| Crystal | Symmetry | Case | Theory | Cell volume per atom [Å^3/atom] | expt. |
|---|---|---|---|---|---|
| monoclinic B₄N₂PSb | Cm, monoclinic | -1% isotropic strain within the (100) plane | r2SCAN+rVV10 | 11.3 | - |
| WRu2Pt | Amm2 | -2% biaxial strain in the (001) plane | PET-OMat-S (machine-learned potential) | 14.5 | - |
| rhombohedral Bi₂MgSn₂ | R-3m, rhombohedral | - | OFR2 | 29.1 | - |
| monoclinic Mo₂NiSi₂ | C2/m, monoclinic | +1% strain applied along the [001] axis | DFT-r2SCAN | 13.3 | - |
| rhombohedral Br₆Na₂Ru | R-3, rhombohedral | - | rev-vdW-DF2 | 27.4 | - |
| orthorhombic Ba₄CuPdSi₆ | Fmm2, orthorhombic | - | DFT-PBEsol | 24.6 | - |
| tetragonal ordered Ta₀.₅Nb₀.₅Al₃ | P4/mmm, tetragonal | - | PET-OMAD-S (machine-learned potential) | 15.6 | - |
| orthorhombic RhTa | Pnma, orthorhombic | - | DFT-HSE06 | 15.7 | - |
| tetragonal Ni₄PtTi₅ | P4/mmm, tetragonal | - | DFT-PBEsol | 13.5 | - |
| tetragonal CuFSeSr | P4/nmm, tetragonal | - | PET-MAD-S 1.6 (machine-learned potential) | 18.2 | volume 18.25 Å³/atom (diffraction) |
| rhombohedral ordered Mg₀.₂₅Hg₀.₅Zn₀.₂₅Te | R3m, rhombohedral | - | MACE-MPA-0 (machine-learned potential) | 34.6 | - |
| cubic krypton | Fm-3m, cubic | +3% isotropic strain within the (111) plane | HSE06+D3 | 57.0 | - |
| CsMg4SbAs2 | P4/mmm | - | DFT-r2SCAN | 28.9 | - |
| rhombohedral AlLaO₆ScY | R3, rhombohedral | - | DFT (LDA) | 11.9 | - |
| tetragonal Cu₃Pd₄Sn | I4/mmm, tetragonal | - | DFT-PBEsol | 14.1 | - |
| orthorhombic Co₂Si₃Ti₃ | Cmcm, orthorhombic | -1.2% strain applied along the [010] axis | DFT-PBEsol | 13.2 | - |
| tetragonal CdMoTa₂ | P4/mmm, tetragonal | - | PET-MAD-S 1.6 (machine-learned potential) | 17.9 | - |
| Ta4Mo3 | I4/mmm | +2% uniaxial strain along [100] | DFT-PBEsol | 16.6 | - |
| tetragonal CuGa₂Ta | P4/mmm, tetragonal | - | DFT-PBEsol | 14.5 | - |
| ZnSnS | P3m1 | - | MS2 | 20.2 | - |
| triclinic Ag₂BeGeSTe₃ | P1, triclinic | - | rSCAN | 26.2 | - |
| tetragonal Hg₂Mg₅S₇ | I-4m2, tetragonal | - | SevenNet-0 (machine-learned potential) | 24.2 | - |
| AuGe4 | Ccce | - | DFT-HSE06 | 18.9 | - |
| monoclinic PtS₂SnTe₂ | P2/m, monoclinic | +1.2% isotropic strain within the (001) plane | DFT (LDA) | 23.9 | - |
| SiGe | P-4m2 | - | SCAN | 21.2 | - |
| LaZnAl2Sn | I4mm | - | PET-OMAD-S (machine-learned potential) | 21.4 | - |
| TiNbN2 | P4/mmm | +1.6% biaxial strain in the (001) plane | PET-MAD-S 1.6 (machine-learned potential) | 10.5 | - |
| orthorhombic MoNi₂Ru₃ | Amm2, orthorhombic | - | rev-vdW-DF2 | 13.1 | - |
| orthorhombic potassium aluminate | Pbca, orthorhombic | -1.6% isotropic strain within the (001) plane | r2SCAN+rVV10 | 13.8 | unstrained KAlO2 (Pbca): volume 14.35 Å³/atom (diffraction) |
| rhombohedral tantalum diselenide | R-3m, rhombohedral | - | vdW-DF2 | 25.7 | TaSe2 (P63/mmc): volume 21.75 Å³/atom (diffraction) |
| MgIrZn2O6 | R3 | at 15 GPa | DFT-PBEsol | 9.7 | - |
| triclinic HfMo₂O₁₀Sn | P-1, triclinic | - | DFT-PBEsol | 16.6 | - |